Calculated properties

Crystal	Symmetry	Case	Theory	Remark	Theoretical smallest direct gap [eV]	expt.
In₃GaPAs₃	P3m1	(112̄0) face, 4.2 Å thick	PBEsol+D3(BJ)	-	1.879	-
Pb₂Ti₃O₈	C2/m	(110) face, 5.3 Å thick	HISS	-	4.940	-
Tl2PtCl5Br	I4mm	(100) surface, 10.4 Å film	DFT-PBEsol	-	1.390	-
BaZrF6	Cmme	-	HSE03	-	8.555	-
K₂Sn₃Te₅	C2/m	-	HISS	-	0.708	-
RbAgH2Br4	I222	(010) surface, 12.1 Å film	DFT-HSE06	-	4.411	-
RbScGeBr6	P312	(11-20) surface, 10.5 Å film	sX-LDA	-	3.604	-
Mg2SeTe	P4/mmm	-	HSEsol	-	1.622	-
BaSrNCl	R3m	(112̄0) face, 15.7 Å thick	TASK	doubtful: the result may have an error that comes from the set-up or the analysis	1.665	-
RbClF	I4/mmm	(100) face, 7.9 Å thick	DFT-r2SCAN	-	2.314	-
14H-PbI2	P3m1	sheet, 1 layer	HISS	-	3.874	PbI2 (R-3m): band gap 2.8 eV (film, 2 layers, scanning tunnelling spectroscopy)
Sn₂InSbSe₅	Cmc2₁	-	HSE12s	-	1.370	-